{"formula": "monoclinic CuLi₃B₄C₄", "sg": "P2/m, no. 10", "xc": "PBE+D3(BJ)", "calculated band gap [eV]": 0.30}
{"formula": "NaO3", "sg": "I4/mcm", "measured": "NaO3 (Imm2): volume = 13.33 Å³/atom (diffraction)", "xc": "SevenNet-l3i5 (machine-learned potential)", "volume [Å³ per atom]": 12.8}